compound  space group  theory  remark  result  observed
CrH₁₆C₈O₂Br₂  P-1  HSE  -  calculated VBM–CBM gap 3.47 eV  -
AgKF₄  I4/mcm  r²SCAN  -  cell volume per atom 16.4 Å³/atom  volume 16.46 Å³/atom (diffraction)
La4Ir2Cu  C2/m  r²SCAN  -  E_f -0.58 eV atom⁻¹  -
CdDyCsTe₃  Cmcm  HSE  4f levels left out  calculated minimum direct band gap 2.26 eV; calculated Eg^SOC 1.94 eV; calculated spin-orbit-corrected direct band-gap energy 2.01 eV  -